Calculated properties

Within HSE06 hybrid DFT, RaZn2O3 [#71] is found to have a calculated energy band gap of 2.9 eV.
Ti2NbSi2 [P4/mbm] was studied in r2SCAN+rVV10, where its calculated energy band gap equals 0.0 eV.
Within HSE06 hybrid DFT, NiCr2S4 [#12] is found to have a calculated energy band gap of 1.6 eV.
Zn4BeS5 [#82] was studied in HSE06 hybrid DFT, where its calculated energy band gap equals 3.9 eV.
Within HSE06 hybrid DFT, Pr(CN2)F [#63] (remark: 4f levels left out) is found to have a calculated energy band gap of 4.0 eV.
YZn16Hf7O32 [#12] was studied in r2SCANh, where its calculated energy band gap equals 0.0 eV.
Within DFT (PBEsol), W3B2 [#65] is found to have a calculated energy band gap of 0.0 eV.
Bi5Al3Br12 [R-3c] was studied in HSE06 hybrid DFT, where its calculated energy band gap equals 2.2 eV.
Within r2SCAN meta-GGA, ordered TbTe0.5S0.5 [#160] (remark: 4f levels left out) is found to have a calculated energy band gap of 0.0 eV.
Within HSE06 hybrid DFT, AgPN2 [#122] is found to have a calculated energy band gap of 3.4 eV.
SrRuB [#129] was studied in r2SCAN+rVV10, where its calculated energy band gap equals 0.0 eV.
Within HSE06 hybrid DFT, Mg3Se2S [#9] is found to have a calculated energy band gap of 3.8 eV.
Within HSE06 hybrid DFT, Ca2BiMnO6 [#36] is found to have a calculated energy band gap of 3.0 eV.
Within r2SCAN+rVV10, GeSb4Se7 [#164] is found to have a calculated energy band gap of 0.2 eV.
wurtzite aluminum nitride was studied in TASK, where its calculated energy band gap equals 5.9 eV. In the lab, it shows a band gap of 6.2 eV (adamantine, 300 K).
Within HSE06 hybrid DFT, delafossite copper gallium oxide is found to have a calculated energy band gap of 2.5 eV. In experiments on it, the band gap is 2.55 eV (powder, optical absorption).
PbAc2I2 [#166] was studied in HSE06 hybrid DFT, where its calculated energy band gap equals 0.7 eV.
Pb8Zr5Ti3O24 [#6] was studied in DD-RSH-CAM with spin-orbit coupling, where its calculated energy band gap equals 3.8 eV.
Within DD-RSH-CAM with spin-orbit coupling, LuYO2(O2) [#8] is found to have a calculated energy band gap of 7.4 eV.
Within HSE06 hybrid DFT, Cs3Te2S [#189] is found to have a calculated energy band gap of 1.4 eV.
Ca6TiO8 [#225] was studied in HSE06 hybrid DFT, where its calculated energy band gap equals 5.2 eV.
Tm7IrS5 [#36] was studied in HSE06 hybrid DFT (remark: 4f levels left out), where its calculated energy band gap equals 0.0 eV.
barium disulfide [#140] was studied in an optimally tuned hybrid with spin-orbit coupling, where its calculated energy band gap equals 3.0 eV. In the lab, BaS2 (C2/c) shows a band gap of 2.72 eV (nanostructure, diffuse reflectance).
beta-tin tetraborate was studied in HSE06 hybrid DFT, where its calculated energy band gap equals 4.8 eV.